Formula, Symmetry, Case, Theory, Remark, Result, observed
CoBr₂ (cobalt(II) bromide), -, "atomically thin sheet, +2.4% uniaxial strain along a shortest lattice vector, other dimensions held", optB88-vdW, -, largest single-site spin moment (m_max) 2.395 μB, -
Cs₂Mn₃GeF₁₂, "R3̄m, no. 166", -, PBE+U, -, largest single-site spin moment (m_max) 4.670 μB, -
CsMg₂V₃O₁₀, "P4/mmm, no. 123", -, r²SCAN, -, largest single-site spin moment (m_max) 0.010 μB, -
LaVO₃ (lanthanum vanadite), "Pm3̄m, no. 221", on the lattice of NdVO3, LDA, doubtful, largest single-site spin moment (m_max) 0.000 μB, "unstrained LaVO3 (phase not stated): ordered moment = 1.3 μB (for V, C-type antiferromagnetic phase, approximate)"
Cs₂RbVO₃, "P2₁/c, no. 14", -, r²SCAN, -, largest single-site spin moment (m_max) 1.660 μB, -
Mg₄MnO₅, "R3̄m, no. 166", +1.6% uniaxial strain along [0001], PBEsol+U, -, largest single-site spin moment (m_max) 4.653 μB, -
Ni₄Cu₃Al₁₁, "Amm2, no. 38", -, PBE, -, largest single-site spin moment (m_max) 0.000 μB, -
CuMnO₂, "P1̄, no. 2", -, r2SCANh, -, largest single-site spin moment (m_max) 3.758 μB, "ordered moment = 3.03 μB (triclinic low-temperature crednerite (C-1 setting), for Mn, 4 K, neutron powder diffraction)"
GdRhAl, "Pnma, no. 62", -, PBE+U, -, largest single-site spin moment (m_max) 6.930 μB, -
Cu5CdVO6, Cc, -, r²SCAN, -, largest single-site spin moment (m_max) 1.000 μB, -
CuCrS2, R3m, +1% biaxial strain in the (0001) plane, PBEsol, -, largest single-site spin moment (m_max) 2.619 μB; strain energy 1.253 meV atom⁻¹, "unstrained CuCrS2 (R3m): ordered moment = 2.37 μB (for Cr, by neutron diffraction)"
Li₂CrGeO₅, "Pmn2₁, no. 31", -, r²SCAN, -, largest single-site spin moment (m_max) 2.000 μB, -